DFT results

fcc Pd was studied in r²SCAN+rVV10, where its DOS within ~0.2 eV of EF equals 2.110 states/eV per atom, its mean Fermi velocity ⟨vF⟩ equals 2.992 10⁵ m/s, its Drude ħω_p (rms average over x, y and z) equals 7.404 eV and its ρ0λ averaged over transport directions equals 4.405 10⁻¹⁶ Ω m². Experiment gives it a plasma energy of 5.67 eV (from infrared Drude fit, optical).
Within N12, face-centered cubic Au (biaxial ε∥ = -3%, (111) plane) is found to have a DOS within ~0.2 eV of EF of 0.273 states/eV per atom, a mean Fermi velocity ⟨vF⟩ of 13.90 10⁵ m/s, a Drude ħω_p (rms average over x, y and z) of 9.096 eV, an intraband plasma frequency ωp (E ∥ ab) of 9.178 eV, a ħω_p,c of 8.928 eV and a ρ0λ averaged over transport directions of 8.365 10⁻¹⁶ Ω m². As measured, unstrained Au (Fm-3m) has a plasma energy of 9.03 eV (Drude fit by eye to infrared optical constants), a plasma energy of 8.89 eV (Drude fit to optical data) and a plasma energy of 9 eV (Drude, interband term separate).
Within r2SCAN meta-GGA, ZrNi6Al [P4/mmm] (at 4 GPa) is found to have a DOS within ~0.2 eV of EF of 0.692 states/eV per atom.
Within HSE06 hybrid DFT, barium hafnium tantalum oxide (Ba2HfTaO6) [Fm-3m, cubic] is found to have a DOS within ~0.2 eV of EF of 0.163 states/eV per atom.